DFT results

Task: estimate the r2SCANh result for TiCdCu2S2Se2 [Fmm2, No. 42] (in the Cu2ZnTiS2Se2 lattice).
Answer: theoretical E_g^dir 1.568 eV

Task: estimate the r2SCAN+D3(BJ) result for GaAl2P3Ge3S3 [P31m, No. 157].
Answer: enthalpy of formation -0.5 eV atom⁻¹

Task: estimate the DFT-LDA result for gallium(III) antimonide (under an applied pressure of 1 GPa).
Answer: atomic volume 27 Å3/atom

Task: estimate the PET-MAD-S 1.6 (machine-learned potential) result for ordered Sc2S2Te0.5Se0.5 [C2/m, No. 12].
Answer: compression modulus 53 GPa

Task: estimate the AM05 result for GaCo4Y [F-43m, No. 216] (uniaxially strained by -1% along [001]).
Answer: net magnetic moment μ 0.8 μB per atom
As measured, unstrained GaCo4Y (alloy, P6/mmm) has a saturation moment per atom of 0.7167 μB (4 K, magnetisation to 9 T).

Q: What does HSE12s give for molybdenum mononitride [P63/mmc, No. 194] (uniaxially strained by -0.5% along [0001])?
A: The lowest optical phonon frequency at Γ (imaginary shown as negative) is 129.3 1/cm.

Task: estimate the PET-MAD-S 1.6+D3(BJ) (machine-learned potential) result for LuLaCs2S4 [P-3m1, No. 164].
Answer: atomic volume 30 Å3/atom

Task: estimate the HSE result for VTa5 [Cmmm, No. 65] (+2.25% (010) biaxial strain).
Answer: atomic volume 18 Å3/atom

Task: estimate the DD-r2SCANH result for Al2InN3 [I-4m2, No. 119] (uniaxially strained by -1.5% along [110]).
Answer: theoretical bandgap 3.4 eV

Q: What does HSE give for Sc2BiLaO6 [R3, No. 146] (in the LaBiAl2O6 lattice)?
A: The mean nearest-neighbour distance is 1.994 Å and the average Sc-site bond length (6 nearest neighbors) is 1.956 Å.

Task: estimate the HSE06+D3(BJ) result for lithium hydroselenide [P-1, No. 2] (in the InHSe lattice) (remark: without LO-TO splitting).
Answer: highest Γ-point phonon frequency 4352 1/cm

Task: estimate the r²SCAN result for alpha-Ti3Au.
Answer: lowest optical phonon frequency at Γ (imaginary shown as negative) 145.3 1/cm